Simulation summary

- cubic ordered In0.875Al0.125Sb in F-43m, No. 216: r2SCAN+rVV10 highest mode slope 8.9 cm-1/GPa, highest mode Gruneisen parameter 1.47, least Gruneisen parameter of modes from 50 cm-1 0.5, bulk modulus 47 GPa
- tetragonal Ag2BeSiTe4 in I-4, No. 82: r2SCAN+rVV10 highest mode slope 14.7 cm-1/GPa, highest mode Gruneisen parameter 1.76, least Gruneisen parameter of modes from 50 cm-1 0.5, bulk modulus 53 GPa
- rhombohedral ordered Mg0.5Zn0.5Se in R3m, No. 160: r2SCAN+rVV10 highest mode slope 8.1 cm-1/GPa, highest mode Gruneisen parameter 1.57, least Gruneisen parameter of modes from 50 cm-1 -1.9, bulk modulus 58 GPa
- cubic Ta3Cr3N in Fd-3m, No. 227: DFT-r2SCAN highest mode slope 3.5 cm-1/GPa, highest mode Gruneisen parameter 1.48, least Gruneisen parameter of modes from 50 cm-1 -0.64, bulk modulus 255 GPa
- Cu2InAlTe4 in I-42m: r2SCAN+rVV10 highest mode slope 8.5 cm-1/GPa, highest mode Gruneisen parameter 1.43, least Gruneisen parameter of modes from 50 cm-1 -1.9, bulk modulus 56 GPa
- Sr3Sc2O6 in I4/mmm: DFT-r2SCAN highest mode slope 4.7 cm-1/GPa, highest mode Gruneisen parameter 0.78, least Gruneisen parameter of modes from 50 cm-1 0.39, bulk modulus 113 GPa
- orthorhombic barium indate in Ima2, No. 46: DFT-r2SCAN highest mode slope 10.5 cm-1/GPa, highest mode Gruneisen parameter 1.68, least Gruneisen parameter of modes from 50 cm-1 0.53, bulk modulus 103 GPa
- L12 Cu3Ag: DFT-r2SCAN highest mode slope 3.8 cm-1/GPa, highest mode Gruneisen parameter 2.44, least Gruneisen parameter of modes from 50 cm-1 2.06, bulk modulus 143 GPa
- trigonal Ca3Ga3SbSi2O14 in P321, No. 150: DFT-r2SCAN highest mode slope 3.6 cm-1/GPa, highest mode Gruneisen parameter 0.41, least Gruneisen parameter of modes from 50 cm-1 -2.0, bulk modulus 115 GPa
- NiTi3S6 in P-31c: DFT-r2SCAN highest mode slope 5.0 cm-1/GPa, highest mode Gruneisen parameter 0.84, least Gruneisen parameter of modes from 50 cm-1 0.75, bulk modulus 68 GPa
- cubic MnGa4 in Im-3m, No. 229: DFT-r2SCAN highest mode slope 6.6 cm-1/GPa, highest mode Gruneisen parameter 1.71, least Gruneisen parameter of modes from 50 cm-1 -0.8, bulk modulus 89 GPa
- cubic Zn4P6ON12 in I-43m, No. 217: DFT-r2SCAN highest mode slope 4.5 cm-1/GPa, highest mode Gruneisen parameter 0.68, least Gruneisen parameter of modes from 50 cm-1 -0.24, bulk modulus 169 GPa
- Sc6Pd7Al16 in Fm-3m: DFT-r2SCAN highest mode slope 4.8 cm-1/GPa, highest mode Gruneisen parameter 1.60, least Gruneisen parameter of modes from 50 cm-1 1.2, bulk modulus 123 GPa
- tetragonal Yb2AlSi2 in P4/mbm, No. 127: DFT-r2SCAN highest mode slope 5.8 cm-1/GPa, highest mode Gruneisen parameter 1.09, least Gruneisen parameter of modes from 50 cm-1 1.09, bulk modulus 76 GPa
- rhombohedral Ca4CoO6 in R-3c, No. 167: r2SCAN+U highest mode slope 5.5 cm-1/GPa, highest mode Gruneisen parameter 1.16, least Gruneisen parameter of modes from 50 cm-1 0.92, bulk modulus 124 GPa
- rhombohedral chromium(III) selenide: DFT-r2SCAN highest mode slope 4.7 cm-1/GPa, highest mode Gruneisen parameter 1.00, least Gruneisen parameter of modes from 50 cm-1 0.1, bulk modulus 62 GPa
- monoclinic vanadium sesquioxide in C2/c, No. 15: r2SCAN+U highest mode slope 4.0 cm-1/GPa, highest mode Gruneisen parameter 1.33, least Gruneisen parameter of modes from 50 cm-1 -0.56, bulk modulus 215 GPa; vs lab value: V2O3 (α-Al2O3 type (trigonal), R-3c): bulk modulus 165.79 GPa (single crystal, 273 K, isothermal, Hill average, ultrasonic pulse)
- cubic tungsten dioxide in Fm-3m, No. 225: r2SCAN+U highest mode slope 3.0 cm-1/GPa, highest mode Gruneisen parameter 1.46, least Gruneisen parameter of modes from 50 cm-1 1.46, bulk modulus 306 GPa
- hexagonal HfIrSn in P-62m, No. 189: DFT-r2SCAN highest mode slope 1.9 cm-1/GPa, highest mode Gruneisen parameter 1.64, least Gruneisen parameter of modes from 50 cm-1 1.2, bulk modulus 178 GPa
- orthorhombic molybdenum diphosphide in Cmc2_1, No. 36: DFT-r2SCAN highest mode slope 3.5 cm-1/GPa, highest mode Gruneisen parameter 1.17, least Gruneisen parameter of modes from 50 cm-1 0.81, bulk modulus 180 GPa; vs lab value: bulk modulus 238 GPa (equation-of-state fit to compression data)
- monoclinic boron sulfide in P2_1/c, No. 14: r2SCAN+rVV10 highest mode slope 6.2 cm-1/GPa, highest mode Gruneisen parameter 0.08, least Gruneisen parameter of modes from 50 cm-1 -0.3, bulk modulus 14 GPa
- sillenite Bi12TiO20: DFT-r2SCAN highest mode slope 5.1 cm-1/GPa, highest mode Gruneisen parameter 0.44, least Gruneisen parameter of modes from 50 cm-1 0.12, bulk modulus 62 GPa
- half-Heusler MnPtSn in F-43m: DFT-r2SCAN highest mode slope 3.3 cm-1/GPa, highest mode Gruneisen parameter 2.10, least Gruneisen parameter of modes from 50 cm-1 2.1, bulk modulus 114 GPa
- tetragonal NdScGe in I4/mmm, No. 139: DFT-r2SCAN highest mode slope 3.5 cm-1/GPa, highest mode Gruneisen parameter 0.99, least Gruneisen parameter of modes from 50 cm-1 0.8, bulk modulus 71 GPa